Simulation summary

MEAM (force field) gives Fe₂MnNi₅ in C222 (ε_biax = +3% in the (001) plane) an energy relative to the unstrained cell of 19.23 meV/atom and a mean in-plane stress, positive in tension of 8.666 GPa.

LAK gives CsCl-type AlCo (at the lattice parameters of CoFe) a density of states within about 0.2 eV of the Fermi level of 0.393 states/eV per atom, a mean Fermi velocity of 3.206 10⁵ m/s, a spin polarisation near the Fermi level of 64.57 % and a largest spin moment on one atom of 0.192 μB.

PBEsol predicts that β-brass (CuZn) has a volume of 12.4 Å³/atom. As measured, it has a volume of 12.77 Å³/atom (diffraction).

LAK predicts that O₄SiSn in P3̄m1 has a volume of 21.9 Å³/atom.

LDA predicts that InN₂Sc in R3̄m has a theoretical smallest direct gap of 2.293 eV.

rSCAN gives BaMnSb2 in I4/mmm a net moment of 0.00 μB/atom.

PBEsol gives AgPdTi₂ in Pmm2 an energy of formation of -0.24 eV/atom.

r2SCAN predicts that TiMoN2 in Cc (-1.5% biaxial strain in the (100) plane) has a longest distance from N to its first shell of neighbours of 2.213 Å and a strain normal to the (100) plane of 1.724 %.

PBEsol gives a 2D sheet of Hf₄Se₁₀Zr (isotropic in-plane strain of +2.4%) an energy relative to the unstrained cell of 11.39 meV/atom and a mean in-plane stress, positive in tension of 1.860 N/m.

r2SCAN+rVV10 gives Mo₃S₈W in Pmm2 (ε_biax = +3% in the (010) plane) a mean electron mass of 0.57 m_e.

HSEsol gives HfO₆Pb₂Ti in P4/mmm (remark: doubtful: the step to a band edge, which was taken from another method's bands, may not hold here) a theoretical band gap of 3.53 eV.

PBE predicts that Cs2AgTaS4 in Fddd has a hole mass (harmonic mean over directions) of 1.804 m_e.

SevenNet-0+D3(BJ) (machine-learned potential) predicts that BiSbTe3 in R3m (+4.5% shear strain between [11-20] and [1-100]) has an energy relative to the unstrained cell of 3.136 meV/atom and a shear stress of 0.678 GPa.

PBEsol gives Hf2TiN2O in I4/mmm (at 4 GPa) a lattice constant a of 3.121 Å, a lattice constant c of 13.10 Å, a density of 11.69 g/cm³, a mean distance to the nearest neighbour of 2.163 Å, a shortest distance from N to its first shell of neighbours of 2.151 Å and a longest distance from N to its first shell of neighbours of 2.223 Å.

r2SCAN gives GeNi₃PtSi₃ in Pm (uniaxial strain ∥ [100]: +1%) a density of states within about 0.2 eV of the Fermi level of 0.280 states/eV per atom, an energy relative to the unstrained cell of 0.761 meV/atom and a uniaxial stress, positive in tension of 1.919 GPa.

PBEsol gives Co₂Fe₃Pt in P4/mmm ((001) in-plane biaxial strain of -2.25%, no out-of-plane cell relaxation) (remark: doubtful) an energy relative to the unstrained cell of 16.21 meV/atom.

EAM (force field) predicts that NiCu7 in Fm-3m has a lowest optical phonon at the zone centre (negative if imaginary) of 104.2 cm⁻¹.

MACE-MPA-0 (machine-learned potential) predicts that HfSn3O8 in C222 has an energy of formation of -2.23 eV/atom.

PBE+D3(BJ) predicts that Ga₆In₂S₃Se₅ in P3m1 (uniaxial strain ∥ [112̄0]: +1.6%) has a hole mass (harmonic mean over directions) of 0.236 m_e, an energy relative to the unstrained cell of 1.420 meV/atom and a uniaxial stress, positive in tension of 1.219 GPa.

SevenNet-l3i5 (machine-learned potential) gives Sc2InGaS6 in R3 a lowest optical phonon at the zone centre (negative if imaginary) of 62.86 cm⁻¹.

rev-vdW-DF2 predicts that VSeTe in P-6m2 (-3.6% biaxial strain in the (0001) plane, other dimensions held) has a mean distance to the nearest neighbour of 2.576 Å, a shortest distance from Se to its first shell of neighbours of 2.484 Å and a longest distance from Se to its first shell of neighbours of 2.484 Å.

LDA predicts that a 2D sheet of CaH₂O₂ (isotropic in-plane strain of +1.5%) has an electron affinity of 0.79 eV.

PET-MAD-S 1.6 (machine-learned potential) gives Pb2SeTe in R-3m (-1% biaxial strain in the (0001) plane) (remark: without LO-TO splitting) a top optical phonon of 120 cm-1.

EDIP (force field) gives 2H-CSi (ε_biax = +1.5% in the (0001) plane) an energy relative to the unstrained cell of 7.241 meV/atom and a mean in-plane stress, positive in tension of 7.327 GPa.